Computed values

Within r²SCAN+U, Li2Ni2Mo3O12 [P-1] is found to have an atomic volume of 13.3 Å3/atom.
Fe2Pt3Al intermetallic [P2/m, no. 10] was studied in r2SCAN meta-GGA, where its atomic volume equals 14.0 Å3/atom.
Within DFT (PBEsol), Sn3Mo4Ti4CaB12 [P-3m1, no. 164] is found to have an atomic volume of 11.9 Å3/atom.
Within r2SCAN meta-GGA, hafnium gallium tin nitride (Hf10Ga4Sn3N) [P31m, no. 157] (nonmagnetic calculation) is found to have an atomic volume of 19.2 Å3/atom.
RaCd2As2 [Pnma] was studied in r²SCAN+rVV10, where its atomic volume equals 27.7 Å3/atom.
NaZr3Nb6N6S6 [P-31m] was studied in DFT (PBEsol), where its atomic volume equals 15.3 Å3/atom.
Within r2SCAN meta-GGA, potassium tungsten oxide (K4W4O13) [P4/mmm, no. 123] is found to have an atomic volume of 13.2 Å3/atom.
YAsP4 [P21/m, no. 11] was studied in r2SCAN meta-GGA, where its atomic volume equals 21.1 Å3/atom.
Within r²SCAN+rVV10, yttrium sulfide [Pnma, no. 62] is found to have an atomic volume of 21.4 Å3/atom. Experiment gives Y2S3 (P21/m) a volume of 23.57 Å³/atom (293 K, diffraction).
Within r²SCAN+rVV10, H3OHgF3 [R-3, no. 148] is found to have an atomic volume of 10.1 Å3/atom.
Within r2SCAN meta-GGA, iron aluminum boride (Fe2AlB2) [P2/m, no. 10] is found to have an atomic volume of 8.9 Å3/atom. In the lab, Fe2AlB2 (Cmmm) shows a volume of 9.28 Å³/atom (diffraction).
K2Na4Sr12O15 [P-3m1] was studied in r²SCAN+rVV10, where its atomic volume equals 16.9 Å3/atom.
Within r2SCAN meta-GGA, HfFe intermetallic [Fd-3m, no. 227] is found to have an atomic volume of 16.5 Å3/atom.
Within r²SCAN+rVV10, Al4Ga13Cs6Si4As13 [F-43m, no. 216] is found to have an atomic volume of 24.1 Å3/atom.
Within HSEsol, Al7BeMgAg7Te16 [P2, no. 3] is found to have an atomic volume of 29.5 Å3/atom.
pyrochlore La2Hf2O7 [Fd-3m] was studied in r2SCAN meta-GGA, where its atomic volume equals 14.2 Å3/atom.
Within r2SCAN meta-GGA, calcium hafnate [R-3, no. 148] is found to have an atomic volume of 13.5 Å3/atom.
Within r²SCAN+U, HgNi15TiSi7O32 [Cm] is found to have an atomic volume of 9.7 Å3/atom.
Within r2SCAN meta-GGA, Hf13C8N3S3 [P3m1, no. 156] is found to have an atomic volume of 13.6 Å3/atom.
scandium oxide (Sc2O) [P42/mnm, no. 136] was studied in r2SCAN meta-GGA, where its atomic volume equals 15.3 Å3/atom.
Ti2CO [P4/nmm, no. 129] was studied in r2SCAN meta-GGA, where its atomic volume equals 10.0 Å3/atom.
Within r2SCAN meta-GGA, Co2Cr3O12 [P21/c] is found to have an atomic volume of 12.6 Å3/atom.
Within r²SCAN+rVV10, Zr5AsSe4 [I4/mmm] is found to have an atomic volume of 20.6 Å3/atom.
tungsten aluminum silicide (W3AlSi) [P4/nmm, no. 129] was studied in r2SCAN meta-GGA, where its atomic volume equals 14.9 Å3/atom.
GdAg11GaAs3Se16 [Cm] was studied in r²SCAN+rVV10, where its atomic volume equals 25.0 Å3/atom.
Within r2SCAN meta-GGA, Co3Ni8IrSb12 [P-31m] is found to have an atomic volume of 17.2 Å3/atom.
Within r2SCAN meta-GGA, Mg3CrO12S2 [I41/amd, no. 141] is found to have an atomic volume of 10.5 Å3/atom.
Ta7Nb2Bi2 [I4/mmm] was studied in r2SCAN meta-GGA, where its atomic volume equals 20.6 Å3/atom.
Within r2SCAN meta-GGA, CePt4In [F-43m] is found to have an atomic volume of 18.4 Å3/atom.
lithium molybdenum fluoride (LiMoF7) [P213, no. 198] was studied in r²SCAN+U+rVV10, where its atomic volume equals 12.5 Å3/atom.
strontium cerium oxide (Sr5Ce2O8) [Cmcm, no. 63] was studied in r2SCAN meta-GGA, where its atomic volume equals 17.0 Å3/atom.
Pt2NiGa intermetallic [Fmmm, no. 69] was studied in r2SCAN meta-GGA, where its atomic volume equals 13.7 Å3/atom.